DFT results

InAlP2 (P-4m2), on the lattice of GaAlP2 by LDA => electron effective mass m* 0.31 m_0
fcc Pt by PBE => N(E) within ~0.2 eV of E_F 1.887 states/eV per atom, mean carrier speed at the Fermi energy 4.043 10⁵ m/s, direction-averaged Drude plasma frequency 8.487 eV, mean ρ_0 × λ over crystal directions 3.591 10⁻¹⁶ Ω m² [experiment: plasma energy = 5.1 eV]
W (Im-3m) by WC => N(E) within ~0.4 eV of E_F 0.500 states/eV per atom
NaNCO (#160), ε_biax = +1% in the (0001) plane by GLLB-SC => reciprocal of the direction-averaged inverse hole effective mass 2.251 m_0
LuAuGe (P63mc) by r2SCAN (remark: doubtful) => N(E) within ~0.2 eV of E_F 0.104 states/eV per atom
B2 PdCu (#221) by EAM (force field) => C11 126.6 GPa, C12 146.1 GPa, C44 80.21 GPa
NaCl-type MgSe by PBEsol => Voigt–Reuss–Hill shear modulus 44.55 GPa, VRH-averaged elastic modulus E 109.0 GPa, C11 127.8 GPa, C12 34.34 GPa, C44 43.14 GPa, highest Γ-point phonon frequency of the simulation cell 223.0 cm-1
CoNiSi4 (R-3m) by LAK => N(E) within ~0.2 eV of E_F 0.168 states/eV per atom
Au2PdIn (P3m1) by r2SCAN => N(E) within ~0.2 eV of E_F 0.343 states/eV per atom
GaAl3As4 (#215) by PBEsol => incompressibility 71 GPa
Ir3Sn2S2 (#166) by r2SCAN (remark: without LO-TO splitting) => highest Γ-point phonon frequency 440 cm-1
BaAlSi (P-6m2) by PBEsol => mean ρ_0 × λ over crystal directions 20.37 10⁻¹⁶ Ω m², (ρλ)_ab 16.27 10⁻¹⁶ Ω m², c-axis resistivity–mean free path product 41.02 10⁻¹⁶ Ω m², ν (Hill average) 0.198, speed of sound (longitudinal, polycrystalline) 5.117 km s⁻¹, v_t (polycrystal) 3.140 km s⁻¹
CaNi2As2 (#139) by PBEsol => E_form -0.71 eV atom⁻¹
Ta2RuCu (P4mm) by PBEsol => N(E) within ~0.2 eV of E_F 0.485 states/eV per atom, mean carrier speed at the Fermi energy 3.944 10⁵ m/s, Voigt–Reuss–Hill shear modulus 92.01 GPa, VRH-averaged elastic modulus E 244.3 GPa, C11 314.6 GPa, C12 202.5 GPa
Cu3Al2InO6 (#12) by PBEsol => crystal density 5.687 g/cc, average nearest-neighbor distance 1.885 Å, lattice parameter along the a axis 5.195 Å, b 9.007 Å, c-axis lattice parameter 5.944 Å, conventional unit cell angle β 107.0 deg
InAl2N3 (P-3m1) by PBEsol => crystal density 6.011 g/cc, average nearest-neighbor distance 2.096 Å, lattice parameter along the a axis 3.003 Å, c-axis lattice parameter 7.454 Å, average distance from the In site to its 6 nearest neighbors 2.268 Å
YInN2 (#115) by LDA => electron effective mass m* 0.22 m_0
A15 V3Sn (Pm-3n) by LDA => N(E) within ~0.2 eV of E_F 1.461 states/eV per atom
rock salt ZrC, 4 GPa by r2SCAN => volume 12.9 Å3/atom [experiment: ZrC (Fm-3m) at ambient pressure: volume = 12.98 Å³/atom (298 K, diffraction)]
rock salt PbS by B3LYP => calculated VBM–CBM gap 1.45 eV [experiment: band gap = 0.42 eV (300 K)]
In2NP (#156) by PBEsol => volume 20.1 Å3/atom
MgHgO2 (#115) by PBEsol => calculated VBM–CBM gap 0.00 eV
cubic Rb2Se, ε_biax = +2.4% in the (001) plane by r2SCAN => strain energy 4.170 meV atom⁻¹, average in-plane stress (σ_xx + σ_yy)/2 (tensile > 0) 0.645 GPa
TiSiC2 (#156), +2.25% axial strain along [11-20] at fixed cross-section by r2SCAN => average nearest-neighbor distance 1.923 Å, shortest center-to-vertex distance in the Ti coordination polyhedron 1.983 Å, longest Ti bond length in the first coordination shell 2.127 Å
loellingite FeAs2 by PBEsol => longest As bond length in the first coordination shell 2.507 Å
B1 LiCl, 2 GPa by r2SCAN (remark: doubtful) => electron effective mass m* 0.47 m_0
W3Re2 (#166) by optB86b-vdW => volume 15.5 Å3/atom
tetragonal PbTiO3 (P4mm), -3% biaxial strain in the (001) plane by PBE => volume 13.9 Å3/atom [experiment: unstrained PbTiO3 (P4mm): volume = 12.63 Å³/atom (diffraction)]
CuAu-ordered Ga2PAs by PBEsol => C13 54.14 GPa, C33 121.8 GPa, C44 60.45 GPa, ν (Hill average) 0.241, Vickers hardness H_V from an empirical formula 7.243 GPa, speed of sound (longitudinal, polycrystalline) 5.430 km s⁻¹
fcc Ag, ε_biax = +1.5% in the (001) plane, all other strains zero by PBEsol => electron-phonon resistivity at 300 K 1.9 micro-ohm cm [experiment: unstrained Ag (Fm-3m): resistivity = 1.59 μΩ cm (bulk)]
hcp Re (#194), ε_biax = +2.4% in the (0001) plane by r2SCAN => lowest zone-center optical phonon frequency (negative if imaginary) 52.06 cm-1, e-ph resistivity at 300 K (I ∥ ab) 30.84 micro-ohm cm, c-axis resistivity due to electron-phonon scattering at 300 K 21.37 micro-ohm cm, λ 1.168, average distance an electron travels between collisions at 300 K 2.679 nm [experiment: unstrained Re (P63/mmc): resistivity = 17.5 μΩ cm (single crystal, in the basal plane, 275 K), electron–phonon coupling constant = 0.46 (by McMillan's formula); unstrained Re (hcp, P63/mmc): resistivity = 17.63 μΩ cm (single crystal, along c, 300 K)]
cubic LuH2, ε_biax = +1.5% in the (001) plane by LDA (VWN)+SOC => N(E) within ~0.2 eV of E_F 0.201 states/eV per atom, mean carrier speed at the Fermi energy 6.942 10⁵ m/s